Calculated properties

Stillinger-Weber (force field) predicts that trigonal CdZn₅STe₅ in P3m1, No. 156 has a volume of 27.6 Å³/atom.
MACE-MPA-0 (machine-learned potential) predicts that cubic intermetallic Co₂CrGa in Fm3̄m, No. 225 has a shear modulus (Hill average) of 64.93 GPa, a Young's modulus (Hill average) of 173.1 GPa, an elastic constant C11 of 200.9 GPa, an elastic constant C12 of 158.5 GPa, an elastic constant C44 of 131.1 GPa and a Poisson's ratio (Hill average) of 0.333.
DFT-PBE gives rhombohedral SrCaNCl in R3m, No. 160 (+2.4% biaxial strain in the (0001) plane) (remark: without LO-TO splitting) a top optical phonon of 374 cm-1.
DFT-PBE gives trigonal HgZn₃Se₂Te₂ in P3m1, No. 156 (-3% biaxial strain in the (0001) plane) a volume of 27.1 Å³/atom.
DFT-PBEsol predicts that orthorhombic Pt₃Ge₂ (platinum germanide) in Cmcm, No. 63 has a volume of 16.0 Å³/atom. Experiment gives Pt3Ge2 (Pnma) a volume of 15.83 Å³/atom (diffraction).
DFT-PBE gives tetragonal K₂AgF₄ (potassium silver fluoride) in I4/mmm, No. 139 a density of states within about 0.2 eV of the Fermi level of 0.375 states/eV per atom.
DFT-PBEsol predicts that tetragonal intermetallic Fe₂CoMn in P4/mmm, No. 123 has a volume of 10.8 Å³/atom.
DFT (LDA) gives cubic KMoIn₂F₆ (potassium molybdenum indium fluoride) in Fm3̄m, No. 225 a largest spin moment on one atom of 2.381 μB.
DFT-r2SCAN gives orthorhombic Ag₁₂Sn₃Sb (silver tin antimonide) in Pmm2, No. 25 (-1.5% uniaxial strain along [100]) an energy relative to the unstrained cell of 1.092 meV/atom and a uniaxial stress, positive in tension of -1.260 GPa.
DFT-r2SCAN gives tetragonal AgHgO (silver mercury oxide) in P4/mmm, No. 123 a density of states within about 0.2 eV of the Fermi level of 0.386 states/eV per atom and a mean Fermi velocity of 5.485 10⁵ m/s.
DFT-PBE predicts that TiV2NbS8 in Cmm2 has an energy of formation of -0.96 eV/atom.
DFT-HSE06 predicts that tetragonal Cd₂SnMgO₄ (cadmium tin magnesium oxide) in P4mm, No. 99 has a calculated smallest direct gap of 1.913 eV.
DFT (LDA) gives rhombohedral ordered SnS₁.₇₅Te₀.₂₅ in R3m, No. 160 (+1% biaxial strain in the (0001) plane) a volume of 24.0 Å³/atom.
DFT-r2SCAN gives hexagonal MoC₂ (molybdenum carbide) in P6₂22, No. 180 a density of states within about 0.2 eV of the Fermi level of 0.339 states/eV per atom.
DFT-PBEsol gives orthorhombic Pb₃ZrTi₂O₉ (lead zirconium titanium oxide) in Cmm2, No. 35 a hole mass (harmonic mean over directions) of 0.539 m_e.
RPBE predicts that WO3 in Pm-3m has a shear modulus (Hill average) of 126.4 GPa, a Young's modulus (Hill average) of 320.0 GPa, an elastic constant C11 of 600.6 GPa, an elastic constant C12 of 40.54 GPa and an elastic constant C44 of 69.38 GPa.
DFT-PBE predicts that LaLuGa2S6 in P4/mmm has a calculated band gap of 0.00 eV.
DFT-PBEsol predicts that Heusler TiAlRu₂ (remark: without LO-TO splitting) has a top optical phonon of 333 cm-1.
DFT (LDA) predicts that trigonal ZnGeN₂ in P3m1, No. 156 (on the lattice of ZnSiN2) has a calculated band gap of 0.00 eV. As measured, unstrained ZnGeN2 (Pna21) has a band gap of 3.2 eV (powder, diffuse reflectance at room temperature).
HSE06@PBE gives monoclinic ordered W₀.₂₅Mo₀.₇₅O₃ in Pm, No. 6 (-1% biaxial strain in the (001) plane) a calculated smallest direct gap of 3.672 eV.
CHGNet 0.3.0 (machine-learned potential) predicts that cubic Hf₄C₃N in Pm3̄m, No. 221 (+0.8% biaxial strain in the (001) plane) has a volume of 12.4 Å³/atom.
RPBE predicts that hexagonal MnSe (manganese selenide) in P6₃/mmc, No. 194 (+3.6% biaxial strain in the (11-20) plane, other dimensions held) (remark: not the ground state) has a net moment of 2.12 μB/atom.
DFT-PBE predicts that MgCdS2 in R-3m has a lowest optical phonon at the zone centre (negative if imaginary) of 106.7 cm⁻¹, a mean electronic relative permittivity of 6.885 and a long-wavelength refractive index (mean over directions) of 2.624.
PBEsol+SOC gives cubic WSi₂ (tungsten silicide) in Fm3̄m, No. 225 a density of states within about 0.2 eV of the Fermi level of 0.684 states/eV per atom and a mean Fermi velocity of 4.868 10⁵ m/s.